Simulation summary

PET-OMat-S+D3(BJ) (machine-learned potential) run on GaIn₂Se₂Te (space group Cm), ε_[100] = -2%, uniaxial finished: cell volume per atom = 29 Å³/atom
SCAN+rVV10 run on intermetallic Co₄Zn₃Sn (space group I4/mmm) finished: cell volume per atom = 12 Å³/atom
HSE06 run on YNiSb (space group F-43m), +0.8% biaxial strain in the (001) plane finished: computed band gap = 0.4 eV
HSE06+D3(BJ) run on C₄H₅F₂NO₂ (space group P2₁/c), pressurized to 1.5 GPa finished: cell volume per atom = 8 Å³/atom [expt.: C4H5F2NO2 (P21/c) at ambient pressure: volume = 9.49 Å³/atom (293 K, diffraction)]
r2SCAN run on Ba2PtCuSb2 (space group P-6m2), +3% biaxial strain in the (0001) plane, other dimensions held finished: average nearest-neighbor distance ⟨d_NN⟩ = 3.023 Å, smallest first-neighbour distance of copper = 2.717 Å, d_max from Cu to its first coordination shell = 2.717 Å
TM run on uranium rhenium oxide U₃ReO₁₂ (space group Im3̄m) (remark: doubtful) finished: density of states within about 0.4 eV of the Fermi energy = 0.605 states/eV per atom, spin polarization near the Fermi level = 42.18 %
MACE-MPA-0+D3(BJ) (machine-learned potential) run on AsClTe (space group P3m1) finished: C44 = 7.13 GPa, ν (Hill average) = 0.284
HLE17 run on calcium aluminum tantalum oxide Ca₂AlTaO₆ (space group Fm3̄m) finished: computed band gap = 3.8 eV